DFT results

When MoCo2B4 (Immm) is measured, the volume is 8.34 Å³/atom (diffraction). We ran MACE-MPA-0 (machine-learned potential) on MoCo2B4 (Immm) and found that its V/N is 8.2 Å^3/atom.
When the BaTlSiH(11-20) surface (P3m1, #156) (11.3 Å film) is calculated with GLLB-SC, the theoretical band-gap energy is 1.05 eV.
When the TiSi3C4(11-20) surface (P3m1, #156) (7.8 Å film) is calculated with DFT-PBEsol, the electron affinity is 4.16 eV.
When the (110) surface of GeAlAsSe (P4/mmm) (13.7 Å film) is calculated with DFT-PBE (remark: doubtful), the E_surf is 0.23 J/m^2.